Relaxed structures from a DFT study of Co on Hf's site in HfO2 (P42/nmc)

They can include metastable forms and reference structures, such as a clean host or a free molecule. Learned potentials proposed many of the starting structures, and made any amorphous part.

A periodic cell (1 Co, 19 Hf and 40 O atoms, charge +4, atomic moments summing to 2.9 μB), relaxed in HSE06 with forces of up to 0.22 eV/Å left:
60
Lattice="3.5764 7.1528 -5.2019 3.5764 7.1528 5.2019 7.1528 -3.5764 -5.2019" pbc="T T T"
O 10.037 3.011 -7.964
O 9.944 5.96 -7.896
O 7.967 4.43 -7.481
Hf 6.097 4.43 -6.579
Hf 9.679 4.393 -6.31
O 6.093 6.193 -5.529
O 6.089 2.662 -5.437
O 13.336 9.913 -5.369
O 9.788 2.572 -5.319
O 9.823 6.227 -5.302
O 7.931 0.918 -4.972
O 8.091 4.449 -4.898
O 7.957 7.987 -4.885
O 11.739 7.985 -4.911
Hf 4.401 6.192 -4.094
Hf 7.913 -0.831 -3.98
Hf 11.689 6.101 -3.965
Hf 8.149 9.835 -3.988
Hf 8.007 2.646 -3.879
Hf 4.435 2.686 -3.915
Hf 8.207 6.251 -3.807
Hf 11.709 9.853 -3.822
O 6.203 6.296 -2.972
O 9.848 9.8 -2.862
O 6.226 9.954 -2.872
O 2.671 2.553 -2.838
O 6.239 2.733 -2.821
O 9.972 6.359 -2.755
O 9.713 2.641 -2.724
O 4.441 4.417 -2.49
O 7.942 0.846 -2.362
O 5.564 8.773 -2.437
O 7.929 11.573 -2.442
O 4.533 0.726 -2.299
O 8.067 4.604 -2.322
O 8.078 8.089 -2.26
O 11.793 8.287 -2.321
O 6.113 6.411 -1.552
Hf 9.99 8.101 -1.359
Hf 2.688 0.89 -1.276
Hf 6.257 4.254 -1.342
Hf 2.802 4.468 -1.291
Hf 6.143 11.69 -1.273
Hf 6.259 0.775 -1.219
Hf 9.824 4.554 -1.246
Co 6.632 8.192 -1.065
O 2.751 2.73 -0.253
O 6.302 9.761 -0.263
O 6.232 2.542 -0.216
O 9.769 6.313 -0.128
O 4.682 4.55 0.156
O 4.415 7.929 0.194
O 7.869 11.583 0.151
O 0.875 0.941 0.281
O 7.824 4.522 0.272
O 7.688 7.871 0.359
Hf 4.309 6.232 1.407
Hf 8.112 6.133 1.505
O 6.198 6.171 2.191
O 4.419 7.963 2.866

A periodic cell (1 Co, 19 Hf and 40 O atoms, charge +7, atomic moments summing to 3.7 μB), relaxed in HSE06 with forces of up to 0.16 eV/Å left:
60
Lattice="3.5764 7.1528 -5.2019 3.5764 7.1528 5.2019 7.1528 -3.5764 -5.2019" pbc="T T T"
O 10.002 2.916 -7.945
O 10.086 5.805 -7.906
O 7.87 4.458 -7.579
Hf 6.12 4.239 -6.39
Hf 9.637 4.381 -6.388
O 6.196 6.167 -5.597
O 13.35 9.91 -5.363
O 6.018 2.474 -5.252
O 9.84 2.617 -5.285
O 9.729 6.19 -5.336
O 8.043 0.921 -5.117
O 7.956 4.326 -5.024
O 11.72 7.968 -5.035
O 7.934 8.061 -4.783
Hf 4.361 6.197 -4.146
Hf 8.191 9.988 -4.056
Hf 8.026 -0.827 -4.034
Hf 8.115 6.156 -3.994
Hf 7.972 2.566 -3.867
Hf 11.684 6.18 -3.855
Hf 11.651 9.783 -3.898
Hf 4.447 2.707 -3.758
Hf 4.74 -1.149 -3.706
O 6.163 6.468 -3.05
O 9.84 6.425 -2.765
O 2.69 2.546 -2.697
O 9.663 2.646 -2.686
O 6.276 2.669 -2.681
O 9.764 9.676 -2.709
O 6.578 10.068 -2.676
O 7.987 0.767 -2.478
O 4.494 4.409 -2.542
O 11.825 8.142 -2.485
O 5.667 8.998 -2.528
O 8.02 4.637 -2.439
O 4.607 0.678 -2.275
O 6.031 6.471 -1.657
O 7.936 8.039 -1.624
Hf 10.069 8.028 -1.363
Hf 6.31 4.265 -1.33
Hf 2.811 4.515 -1.32
Hf 9.769 4.542 -1.307
Hf 6.194 11.691 -1.291
Hf 6.342 0.791 -1.223
Hf 2.747 0.958 -1.166
Co 6.145 8.145 -0.911
O 6.318 2.567 -0.127
O 2.789 2.8 -0.139
O 9.775 6.333 -0.066
O 6.315 9.737 -0.113
O 4.721 4.614 0.078
O 4.46 8.023 0.052
O 7.904 11.542 0.116
O 0.938 0.934 0.2
O 7.914 4.497 0.174
O 7.055 7.463 0.691
Hf 4.223 6.296 1.363
O 6.318 6.669 1.645
O 4.598 4.695 2.699
O 4.361 8.004 2.764

A periodic cell (20 Hf and 40 O atoms), relaxed in DD-RSH-CAM with forces of up to 0.11 eV/Å left:
60
Lattice="3.5764 7.1528 -5.2019 3.5764 7.1528 5.2019 7.1528 -3.5764 -5.2019" pbc="T T T"
O 9.834 2.682 -8.111
O 8.048 4.473 -7.492
Hf 6.257 4.472 -6.506
Hf 9.838 4.471 -6.503
O 6.257 2.683 -5.513
O 9.839 2.682 -5.512
O 6.26 6.259 -5.511
O 9.836 6.258 -5.503
O 13.415 9.834 -5.512
O 8.047 0.895 -4.893
O 4.469 4.471 -4.901
O 8.046 4.47 -4.893
O 8.05 8.046 -4.891
O 11.623 8.048 -4.893
Hf 8.047 -0.893 -3.899
Hf 4.472 2.684 -3.903
Hf 8.046 2.682 -3.899
Hf 4.468 6.258 -3.902
Hf 8.047 6.257 -3.897
Hf 11.623 6.261 -3.899
Hf 8.048 9.836 -3.902
Hf 11.624 9.835 -3.901
O 6.259 -0.894 -2.902
O 2.683 2.685 -2.912
O 6.258 2.683 -2.911
O 9.834 2.683 -2.91
O 6.257 6.256 -2.912
O 9.836 6.258 -2.902
O 6.259 9.838 -2.912
O 9.835 9.836 -2.911
O 4.471 0.893 -2.291
O 8.046 0.891 -2.29
O 4.47 4.471 -2.299
O 8.048 4.473 -2.29
O 4.471 8.047 -2.292
O 8.047 8.046 -2.291
O 11.623 8.045 -2.29
O 8.046 11.623 -2.3
Hf 2.682 0.894 -1.302
Hf 6.258 0.893 -1.3
Hf 2.683 4.469 -1.303
Hf 6.259 4.473 -1.303
Hf 9.837 4.471 -1.299
Hf 6.259 8.047 -1.302
Hf 9.833 8.046 -1.3
Hf 6.26 11.621 -1.303
O 2.683 2.681 -0.309
O 6.256 2.683 -0.311
O 6.259 6.259 -0.309
O 9.836 6.259 -0.301
O 6.259 9.834 -0.309
O 0.891 0.895 0.31
O 4.469 4.471 0.301
O 8.046 4.47 0.309
O 4.467 8.047 0.31
O 8.049 8.046 0.311
Hf 4.468 6.257 1.301
Hf 8.048 6.256 1.303
O 6.258 6.256 2.29
O 4.471 8.047 2.909

A periodic cell (1 Co, 19 Hf and 40 O atoms, charge +6, atomic moments summing to 3 μB), relaxed in DD-RSH-CAM with forces of up to 0.14 eV/Å left:
60
Lattice="3.5764 7.1528 -5.2019 3.5764 7.1528 5.2019 7.1528 -3.5764 -5.2019" pbc="T T T"
O 10.054 3.007 -7.993
O 9.891 5.997 -7.903
O 7.965 4.37 -7.54
Hf 9.64 4.372 -6.373
O 6.204 6.209 -5.492
O 9.86 2.586 -5.368
O 6.137 2.692 -5.42
O 13.331 9.959 -5.379
O 9.88 6.143 -5.303
O 7.957 0.93 -5.034
O 8.092 4.39 -4.988
O 11.752 7.931 -4.974
O 8.055 8.006 -4.65
Hf 4.459 6.227 -4.113
Hf 8.238 9.928 -4.104
Hf 7.81 -0.794 -4.004
Hf 4.458 2.798 -3.973
Hf 7.976 2.637 -3.909
Hf 8.154 6.144 -3.927
Hf 11.676 6.096 -3.821
Hf 11.724 9.962 -3.802
O 6.161 9.573 -3.08
O 6.23 6.423 -2.964
O 2.734 2.534 -2.817
O 6.209 2.626 -2.814
O 9.716 2.672 -2.767
O 9.836 9.761 -2.837
O 9.867 6.395 -2.741
O 4.489 4.457 -2.601
O 7.842 11.474 -2.538
O 8.018 0.775 -2.418
O 8.03 4.547 -2.412
O 11.83 8.215 -2.409
O 5.396 8.79 -2.388
O 4.489 0.535 -2.083
O 7.977 8.166 -1.753
O 6.081 6.319 -1.553
Hf 6.284 4.216 -1.379
Hf 2.856 4.493 -1.375
Hf 10.057 8.134 -1.359
Hf 9.637 11.599 -1.411
Hf 9.743 4.617 -1.273
Hf 6.177 11.828 -1.298
Hf 6.294 0.697 -1.241
Hf 2.659 0.956 -1.224
Co 6.326 8.067 -0.739
O 2.914 2.788 -0.291
O 6.331 2.507 -0.208
O 6.066 10.002 -0.19
O 9.751 6.342 -0.126
O 7.936 11.658 0.027
O 4.763 4.582 0.077
O 7.857 4.562 0.232
O 4.642 7.901 0.223
O 0.949 0.983 0.297
O 7.668 7.974 0.539
Hf 4.296 6.195 1.372
Hf 8.062 6.201 1.53
O 6.142 6.048 2.203
O 4.399 8.037 2.885

A periodic cell (1 Co, 19 Hf and 40 O atoms, charge +5, atomic moments summing to 4 μB), relaxed in DD-RSH-CAM with forces of up to 0.11 eV/Å left:
60
Lattice="3.5764 7.1528 -5.2019 3.5764 7.1528 5.2019 7.1528 -3.5764 -5.2019" pbc="T T T"
O 10.061 2.996 -7.955
O 9.878 5.932 -7.916
O 8.285 1.109 -7.548
O 7.929 4.339 -7.456
Hf 9.619 4.414 -6.345
O 6.082 6.223 -5.579
O 6.094 2.695 -5.48
O 9.822 2.629 -5.319
O 9.893 6.203 -5.306
O 13.362 9.959 -5.344
O 7.931 0.956 -4.975
O 8.119 4.477 -4.883
O 11.664 8.09 -4.923
O 7.963 8.018 -4.68
Hf 4.455 6.234 -4.13
Hf 7.8 -0.788 -3.984
Hf 4.439 2.761 -4.011
Hf 11.765 6.193 -3.964
Hf 8.017 2.693 -3.908
Hf 8.255 6.246 -3.789
Hf 11.725 9.897 -3.793
O 6.166 9.534 -3.069
O 6.228 6.36 -3.013
O 6.258 2.66 -2.852
O 9.784 9.686 -2.885
O 2.733 2.532 -2.84
O 10.022 6.37 -2.753
O 9.685 2.669 -2.711
O 4.489 4.435 -2.606
O 7.797 11.463 -2.539
O 8.01 0.699 -2.361
O 5.4 8.751 -2.379
O 8.076 4.63 -2.317
O 4.494 0.531 -2.087
O 8.046 7.861 -1.991
O 6.019 6.349 -1.603
Hf 6.273 4.257 -1.409
Hf 2.9 4.56 -1.353
Hf 9.577 11.617 -1.439
Hf 9.843 4.58 -1.273
Hf 10.094 8.128 -1.35
Hf 6.292 0.761 -1.216
Hf 2.687 0.966 -1.217
Hf 6.118 11.759 -1.189
Co 6.414 8.044 -0.751
O 6.142 2.571 -0.296
O 2.89 2.831 -0.296
O 6.253 9.897 -0.234
O 9.769 6.326 -0.149
O 4.72 4.663 0.059
O 7.922 11.653 0.055
O 4.629 7.934 0.205
O 0.939 1.005 0.292
O 7.822 4.508 0.294
O 7.697 7.899 0.547
Hf 4.61 2.829 1.055
Hf 4.282 6.266 1.413
Hf 8.053 6.145 1.538
O 6.14 5.989 2.157
O 4.447 7.941 2.877

A periodic cell (1 Co, 19 Hf and 40 O atoms, charge +4, atomic moments summing to 1.1 μB), relaxed in DD-RSH-CAM with forces of up to 0.13 eV/Å left:
60
Lattice="3.5764 7.1528 -5.2019 3.5764 7.1528 5.2019 7.1528 -3.5764 -5.2019" pbc="T T T"
O 10.033 3.065 -8.032
O 9.892 5.939 -7.896
O 8.271 1.159 -7.528
O 7.919 4.376 -7.476
Hf 6.069 4.437 -6.57
Hf 9.624 4.384 -6.357
Hf 9.822 7.928 -6.309
O 6.139 2.637 -5.46
O 6.11 6.217 -5.537
O 9.818 2.598 -5.369
O 13.343 9.893 -5.402
O 9.852 6.163 -5.295
O 8.029 0.875 -4.979
O 8.086 4.429 -4.893
O 11.655 8.02 -4.91
O 8.16 8.004 -4.647
Hf 4.412 6.202 -4.12
Hf 8.155 9.962 -4.078
Hf 4.399 2.709 -3.98
Hf 11.703 6.13 -3.999
Hf 7.886 -0.854 -3.901
Hf 7.983 2.623 -3.902
Hf 8.259 6.201 -3.776
Hf 11.702 9.882 -3.831
O 6.223 6.284 -2.994
O 2.663 2.524 -2.857
O 6.21 2.761 -2.888
O 9.793 9.702 -2.867
O 6.266 9.958 -2.884
O 9.682 2.571 -2.786
O 10.028 6.345 -2.734
O 4.413 4.448 -2.539
O 5.488 8.824 -2.482
O 7.943 11.585 -2.487
O 7.891 0.823 -2.34
O 8.084 4.593 -2.301
O 4.517 0.642 -2.14
O 8.088 7.881 -2.096
O 6.1 6.399 -1.58
Hf 6.238 4.278 -1.432
Hf 2.618 0.867 -1.341
Hf 2.831 4.457 -1.279
Hf 10.092 8.095 -1.347
Hf 6.121 11.679 -1.316
Hf 9.8 4.591 -1.184
Co 6.385 8.162 -0.937
O 6.216 2.625 -0.27
O 2.913 2.687 -0.311
O 6.255 9.848 -0.249
O 9.78 6.348 -0.104
O 4.697 4.621 0.103
O 7.929 11.598 0.099
O 4.525 7.93 0.197
O 0.871 0.966 0.26
O 7.889 4.547 0.296
O 7.651 7.91 0.455
Hf 4.291 6.263 1.407
Hf 8.086 6.195 1.511
O 6.183 6.192 2.212
O 4.373 7.912 2.874

A periodic cell (1 Co, 19 Hf and 40 O atoms, charge +3, atomic moments summing to 2 μB), relaxed in DD-RSH-CAM with forces of up to 0.17 eV/Å left:
60
Lattice="3.5764 7.1528 -5.2019 3.5764 7.1528 5.2019 7.1528 -3.5764 -5.2019" pbc="T T T"
O 10.028 2.864 -8.03
O 7.959 4.355 -7.549
Hf 9.684 4.425 -6.487
O 6.214 6.168 -5.555
O 6.38 2.732 -5.532
O 9.966 6.206 -5.46
O 9.845 2.647 -5.434
O 13.48 9.85 -5.387
O 4.432 4.34 -5.066
O 7.98 0.862 -4.955
O 8.184 4.464 -4.971
O 8.111 7.976 -4.932
O 11.623 8.152 -4.927
O 4.688 8.015 -4.668
Hf 8.054 2.688 -3.996
Hf 4.597 6.079 -4.012
Hf 8.079 6.175 -3.973
Hf 7.819 -0.905 -3.9
Hf 11.603 6.367 -3.872
Hf 4.495 2.591 -3.825
Hf 11.743 9.874 -3.799
O 6.348 2.417 -2.963
O 6.316 6.091 -2.971
O 6.096 -0.926 -2.861
O 9.799 9.693 -2.933
O 9.761 2.623 -2.783
O 2.678 2.727 -2.811
O 9.72 6.613 -2.836
O 6.896 9.14 -2.826
O 4.545 4.401 -2.456
O 7.884 11.475 -2.495
O 8.107 4.476 -2.395
O 8.174 0.487 -2.331
O 4.37 0.88 -2.299
O 11.758 8.172 -2.32
O 4.506 8.384 -2.086
O 7.381 8.276 -1.999
Hf 6.247 0.816 -1.365
Hf 6.327 4.628 -1.371
Hf 9.662 11.561 -1.446
Hf 2.824 4.425 -1.337
Hf 9.762 4.414 -1.255
Hf 2.622 0.925 -1.191
Hf 10.02 8.051 -1.218
Hf 6.213 11.66 -1.191
Co 6.062 8.088 -0.654
O 6.187 2.697 -0.465
O 6.355 6.318 -0.291
O 2.806 2.737 -0.168
O 9.95 6.185 -0.239
O 6.104 9.847 -0.194
O 4.566 4.587 0.09
O 8.009 4.454 0.248
O 8.178 8.038 0.301
O 4.583 8.014 0.503
Hf 4.719 2.761 0.936
Hf 4.341 6.176 1.34
Hf 7.896 6.263 1.285
O 6.141 6.138 2.297
O 4.395 8.163 3.048
